First-principles data

formula; symmetry; case; theory; bulk modulus [GPa]; lab value
In4MnZnS8; Cm; -; r²SCAN+rVV10; 46; -
Sc2CoIn; P4/mmm; -; PBEsol; 92; -
Cd3Te2Se; Cc; -; r²SCAN+rVV10; 46; -
La3S4; I4/mmm; -; r2SCAN; 66; La3S4 (I-43d): bulk modulus = 71.3 GPa (experimental value quoted in Table 1)
AlYC; Cmcm; -; r2SCAN; 107; -
HgBeS2; Pna21; -; r²SCAN+rVV10; 79; -
GaRh4Mg2Ge; P4/mmm; -; r2SCAN; 179; -
Ni3Sr2; Cmce; -; r2SCAN; 60; -
Al12TiMg16; I-43m; no spin; r2SCAN; 57; -
bismuth manganite; Pnma; -; r²SCAN+rVV10; 175; -
TaVGeC; P-3m1; -; r2SCAN; 205; -
Zn2TeS; Cm; -; r²SCAN+rVV10; 64; -
CdHg3Te4; P-43m; -; r²SCAN+rVV10; 43; -
Ga2Hf5C3; R-3m; -; r2SCAN; 161; -
Ta2Ca4O9; P-3c1; -; r2SCAN; 128; -
Ba3FeRu2O9; P63/mmc; -; r2SCAN; 131; -
Sc3MgRh2; P4/mmm; -; r2SCAN; 86; -
Zr2InS4; P2/m; -; r²SCAN+rVV10; 38; -
CuY2Ge4O12; P-1; -; r²SCAN+U; 102; -
LaZn2; Imma; -; r2SCAN; 50; -
Pt3Li2Ge; R-3m; -; r2SCAN; 135; -
VZrF6; Fm-3m; -; r2SCAN; 84; -
OsTi5; Cmmm; -; r2SCAN; 145; -
SnCu2La2; Cmmm; -; r2SCAN; 64; -